When a (100)-oriented tetragonal NaCuSe surface in P4/nmm, #129 (10.1 Å thick layer) is calculated with PBE (remark: doubtful: it includes the strain energy of another functional's geometry), the specific surface energy is 0.36 J m-2.
When a (0001)-oriented hexagonal Ba3GaN3 surface in P6_3/m, #176 (14.2 Å thick layer) is calculated with PBEsol, the E_vac − E_CBM is 2.36 eV.
We ran PBEsol on the (110) surface of Ti2HfCN2 in I4/mmm (4.4 Å film) and found that its work function φ is 2.80 eV.
We ran r²SCAN on the (11-20) surface of GeSi3C3Sn in P3m1 (5.1 Å film) and found that its work function φ is 5.09 eV.
When tetragonal ordered AlP0.25As0.75 in I-42m, #121 is calculated with MACE-MPA-0 (machine-learned potential), the ΔE_f is -0.52 eV per atom.
Experiment gives GeCrTe3 (R-3) an ordered moment of 3 μB (layered van der Waals crystal, ferromagnetic, single crystal, for Cr, 10 K, magnetization). When rhombohedral GeCrTe3 in R-3, #148 is calculated with LDA, the highest spin magnetic moment among all atomic sites is 3.013 Bohr magnetons.
We ran PBE on Zr_{Hf} (site 1 of 2) in rhombohedral ordered Hf0.6Ti0.4N in R-3m, #166 (Zr doping level: 16.7%) and found that its electronic DOS in a window of about ±0.4 eV centered on the Fermi energy is 0.378 states/eV per atom.
When a neutral Ti-on-Co antisite in TiNbCo4 in F-43m (24-atom cell) is calculated with PBE (remark: doubtful), the net spin magnetisation per cell is 0.427 Bohr magnetons and the highest spin magnetic moment among all atomic sites is 0.045 Bohr magnetons.
We ran LDA on a 2D form of monoclinic SnBeS2 in Cm, #8 (2-layer-thick film) (remark: doubtful) and found that its E_vac − E_CBM is 4.74 eV.
When a 2D form of monoclinic ZrSnS4 in P2/m, #10 (2-layer-thick film) is calculated with r²SCAN+rVV10, the cleavage energy E_cl is 0.28 J m-2.
As measured, ScSe (Fm-3m) has a = 5.437 Å (diffraction). When NaCl-type scandium monoselenide is calculated with PBE, the lattice constant a is 5.469 angstrom, the density is 5.033 g/cm3, the mean nearest-neighbour (NN) spacing is 2.734 angstrom and the shortest interatomic distance is 2.734 angstrom.
When Va_{Ti}^{0} in monoclinic titanium trisulfide in P2_1/m, #11 (32-atom host supercell, Ti-rich regime) is calculated with LDA (remark: doubtful: it includes the strain energy of another functional's geometry), the defect formation enthalpy ΔH_f is 6.98 eV.
We ran PBEsol on trigonal ordered Mg0.125Zn0.875S0.75Se0.25 in P3m1, #156 and found that its ΔE_f is -0.84 eV per atom.
We ran PET-OMat-S (machine-learned potential) on cubic Ta3Fe in Fm-3m, #225 and found that its Voigt–Reuss–Hill shear modulus is 61.85 GPa, its Young's modulus (Voigt–Reuss–Hill average) is 168.0 GPa, its ΔH_mix from the Im-3m end members Ta and Fe is 21.86 meV atom⁻¹, its Poisson's ratio ν_H in the Hill approximation is 0.358, its longitudinal sound speed in the polycrystalline material is 4.262 km s⁻¹ and its v_t (polycrystal) is 2.006 km s⁻¹.
We ran SevenNet-0 (machine-learned potential) on Ga substituting for Ni (next to 8 Fe and 4 Pt) in Fe4CoPtNi2 in P4/mmm (1 in 8) and found that its energy of substitution is -0.59 eV.
When a (11-20)-oriented rhombohedral ordered In0.5Ga0.5Te surface in R-3m, #166 (8.5 Å thick layer) is calculated with LDA (VWN) (remark: doubtful: it includes the strain energy of another functional's geometry), the specific surface energy is 0.41 J m-2.